Fe$_{6}$AlSi [No. 123] was studied in hybrid DFT (HSE06) (remark: doubtful: it relaxed to a cell whose proportions differ from the given one's by over 8%), where its lowest zone-center optical phonon frequency (negative if imaginary) equals 148.9 1/cm. CaIn$_{2}$S$_{4}$ [No. 97] was studied in PBEsol0, where its computed E$_{gap}$ equals 3.6 eV. As measured, CaIn2S4 (Fd-3m) has a band gap of 1.98 eV. Within DFT (r2SCAN), NbNi2Si3 [R3m] is found to have a ρ of 5.809 g/cm³, an avg. NN distance r$_{NN}$ of 2.337 Å, a lattice constant a of 3.804 Å, a unit-cell parameter c of 20.16 Å and an average Nb-site bond length (10 nearest neighbors) of 2.667 Å. CoRh$_{3}$As$_{4}$P$_{4}$ [No. 1] was studied in MACE-MPA-0 (machine-learned potential), where its formation enthalpy equals -0.5 eV atom⁻¹. TiAuF$_{6}$ [No. 225] (on the lattice of HfAuF6) was studied in TPSS, where its electronic density of states near the Fermi level (within about 0.2 eV) equals 0.731 states/eV per atom. C3S8 [P-1] (at 4.5 GPa) was studied in HISS, where its computed E$_{gap}$ equals 2.1 eV. AuAg [No. 221] was studied in hybrid DFT (HSE06), where its volume per atom equals 18 A^3/atom. ScF$_{3}$ [No. 194] was studied in hybrid DFT (HSE06), where its volume per atom equals 10 A^3/atom. As measured, ScF3 (Pm-3m) has a volume of 16.15 Å³/atom (300 K, diffraction). AgZn2GaO4 [I-42m] (at 4 GPa) was studied in SevenNet-0 (machine-learned potential), where its volume per atom equals 13 A^3/atom. Within DFT (r2SCAN), Ni4Mo3WO16 [C2] is found to have a lattice constant a of 9.148 Å, a unit-cell parameter b of 11.33 Å, a unit-cell parameter c of 6.653 Å, a ρ of 6.318 g/cm³, an avg. NN distance r$_{NN}$ of 1.869 Å and a conventional unit-cell parameter β of 132.8 degrees. Sc$_{3}$In$_{2}$N$_{5}$ [No. 71] was studied in PET-MAD-S 1.6 (machine-learned potential), where its K$_{0}$ equals 193 GPa. 4H-GeC was studied in hybrid DFT (HSE06), where its effective mass of electrons equals 0.35 m0. C$_{8}$H$_{26}$Al$_{2}$N$_{4}$ [No. 2] was studied in r2SCAN+D3(BJ), where its reciprocal of the direction-averaged inverse hole effective mass equals 2.933 m0. Within MACE-MPA-0 (machine-learned potential), HfAgZn$_{2}$ [No. 225] (on the lattice of LaAgZn2) is found to have a polycrystalline P-wave velocity of 1.680 km s⁻¹, a shear sound speed (polycrystalline) of 0.758 km s⁻¹ and an elastic Debye temperature θ$_{D}$ of 91.44 K. Within hybrid DFT (HSE06), BaSrScBiO6 [R3] is found to have a formation enthalpy of -2.5 eV atom⁻¹. Ir2Rh4Al3Sn3 [Pmmm] was studied in AM05 (remark: doubtful: it includes the strain energy of another functional's geometry), where its formation enthalpy equals -0.6 eV atom⁻¹. Within PET-MAD-S 1.6 (machine-learned potential), Sr$_{2}$PdLiAs$_{2}$ [No. 187] (+0.5% uniaxial strain along [010]) is found to have a volume per atom of 24 A^3/atom. CeZnPO [No. 166] was studied in DFT-PBEsol, where its magnetic moment per atom equals 0.2 Bohr magnetons per atom. Rb$_{2}$TiWN$_{4}$ [No. 82] (-1% biaxial strain in the (001) plane) was studied in PBEsol+DMFT, where its largest persistent d-electron local moment in the paramagnet equals 0.033 Bohr magnetons and its largest instantaneous d-shell magnetic moment equals 1.334 Bohr magnetons. Within rSCAN, Pd7Sb [Fm-3m] is found to have an electronic density of states near the Fermi level (within about 0.2 eV) of 1.154 states/eV per atom. Within DFT (LDA), ReCoIn [I4mm] is found to have a computed E$_{gap}$ of 0.0 eV. Within SevenNet-0 (machine-learned potential), Fe$_{2}$NiB$_{2}$ [No. 127] is found to have a volume per atom of 8 A^3/atom. Cs$_{2}$TiCl$_{2}$Br$_{4}$ [No. 139] was studied in SevenNet-0 (machine-learned potential), where its formation enthalpy equals -1.8 eV atom⁻¹. Within r2SCAN+rVV10, CrAs$_{2}$Se$_{6}$ [No. 146] (on the lattice of CrP2Se6) is found to have an electronic density of states near the Fermi level (within about 0.2 eV) of 0.619 states/eV per atom, a spin polarization ratio near the Fermi energy of 54.18 % and a maximum atom-resolved spin moment of 2.962 Bohr magnetons.